Computed values

crystal, space group, system, expt., functional, result
ZnAl2S4, P-42m, -, ZnAl2S4 (layered hexagonal): band gap = 4.36 eV, MN15-L, computed band-gap energy 3.46 eV
BaMg3SnN4, Cm, -, -, PET-OMat-S (machine-learned potential), lowest Γ-point phonon frequency excluding acoustic modes (imaginary reported as negative) 63.80 cm-1
anduoite (ruthenium diarsenide), -, -, "optical gap = 0.8 eV (powder, 295 K, approximate, diffuse reflectance)", DFT-HSE06, computed band-gap energy 0.97 eV
3R beta-CuCNS, -, -, -, DFT-r2SCAN, G_Hill 16.42 GPa; E_VRH 44.64 GPa; elastic tensor component C11 57.39 GPa; elastic tensor component C12 33.51 GPa; elastic tensor component C13 34.71 GPa
Zn2CdTe3, Cmc21, -, -, DFT (LDA), lowest Γ-point phonon frequency excluding acoustic modes (imaginary reported as negative) 31.81 cm-1
magnesium oxide (MgO), P42/mnm, -1.5% uniaxial strain parallel to [110], "unstrained MgO (Fm-3m): thermal conductivity = 40 W/(m K) (ceramic, 298 K, approximate typical value, dense, fine-grained), thermal conductivity = 60 W/(m K) (295 K); unstrained MgO (cubic, Fm-3m): thermal conductivity = 37.7 W/(m K) (311 K)", PET-OMAD-S (machine-learned potential), "average lattice thermal conductivity at 300 K 63.35 W/m·K; lattice thermal conductivity perpendicular to the c axis at 300 K 56.63 W/m·K; κ_L along the c axis at 300 K 76.78 W/m·K; mean phonon thermal conductivity κ_ph at 300 K, excluding phonon-isotope scattering 68.20 W/m·K"
TaNb2Se6H3, Cm, -, -, r2SCAN+D3(BJ), volume per atom 16.8 Å^3/atom
Fr2Li3IBr4, Cm, -, -, DFT-r2SCAN, crystal density 4.458 g/cm^3; average nearest-neighbor distance 2.809 angstrom; length of lattice vector a 16.32 angstrom; lattice constant b 4.417 angstrom; lattice parameter c 10.36 angstrom; angle between the a and c axes of the conventional cell 114.3 °
Rb3BAs2, C2/c, "[001], [010] shear strain component = +3.6%", -, DFT-PBEsol, lowest Γ-point phonon frequency excluding acoustic modes (imaginary reported as negative) 42.66 cm-1; direction-averaged optical dielectric constant 4.782; static refractive index n(0) averaged over directions 2.187
MgBeZn2S4, R3m, -, -, mTASK, hole eff. mass (directional harmonic avg.) 0.629 m_e
TaRuNi4, F-43m, -, -, DFT-r2SCAN, computed band-gap energy 0.00 eV
hexagonal Al4SiC4, -, +1.5% equibiaxial strain in (0001), -, DFT-PBEsol, lowest Γ-point phonon frequency excluding acoustic modes (imaginary reported as negative) 80.72 cm-1
CsK2InCl6, R3, -2% equibiaxial strain in (0001), -, DFT-HSE06, computed band-gap energy 5.26 eV
CaPdAl6, P4/mmm, -2.4% biaxial strain in the (001) plane, -, HISS, "mean density of states in a window of roughly ±0.2 eV centred on E_F 0.232 states/eV per atom; average in-plane normal stress (+ tensile, − compressive) -1.813 GPa"
RbKLi2Se2, P4mm, -3% equibiaxial strain in (110), -, DFT (LDA), static dielectric constant κ 7.8
Zr2N, I41/amd, -, -, DFT-r2SCAN, crystal density 6.624 g/cm^3; average nearest-neighbor distance 2.240 angstrom; length of lattice vector a 4.522 angstrom; lattice parameter c 9.632 angstrom; average distance from the Zr site to its 3 nearest neighbors 2.258 angstrom
Ti2TaAl5, Pmmm, -, -, DFT-PBEsol, computed band-gap energy 0.00 eV
FePdNi, I4mm, -, -, MACE-MPA-0 (machine-learned potential), lowest Γ-point phonon frequency excluding acoustic modes (imaginary reported as negative) 127.7 cm-1
Mg2NbO3, C2/m, -, -, CHGNet 0.3.0 (machine-learned potential), Debye temperature from elastic constants 426.2 K
Nb3Ge5As, C2, -, -, rev-vdW-DF2, computed band-gap energy 0.00 eV
Zn4SnGe3N8, P1, -, -, DFT-HSE06, volume per atom 11.9 Å^3/atom
Mo2CuAl, P4/mmm, -, -, DFT-HSE06, volume per atom 14.3 Å^3/atom
CaMg2Sb2, P-3m1, -, -, DFT-PBEsol, G_Hill 27.45 GPa; E_VRH 67.82 GPa; elastic tensor component C11 82.69 GPa; elastic tensor component C12 29.70 GPa; elastic tensor component C13 23.19 GPa
Ta2NbMo3, R-3m, -, -, DFT (LDA), mean density of states in a window of roughly ±0.2 eV centred on E_F 0.760 states/eV per atom
ZnZr3Ti2, P4/mmm, lattice fixed to that of MgZr3Ti2, -, DFT-r2SCAN, average nearest-neighbor distance 3.051 angstrom; average distance from the Zn site to its 12 nearest neighbors 3.087 angstrom
NbNiSn, F-43m, -, -, DFT-HSE06, formation energy per atom -0.21 eV per atom
Al2Ga3P3Se3, Pm, -, -, optB88-vdW, hole eff. mass (directional harmonic avg.) 0.730 m_e
HfTi3Ta4Ge4, I4mm, -, -, DFT-r2SCAN, formation energy per atom -0.51 eV per atom
Ge4C, R3m, +3% biaxial strain in the (0001) plane, -, AM05, mean density of states in a window of roughly ±0.2 eV centred on E_F 0.107 states/eV per atom
AlSc2Hf, P4/mmm, -, -, DFT-PBEsol, compression modulus 83 GPa
Y2ZnIn, Amm2, -, -, DFT-HSE06, volume per atom 25.9 Å^3/atom
Cd3PFI2, Pm, -, -, DSH, "computed direct gap E_g,dir 2.308 eV"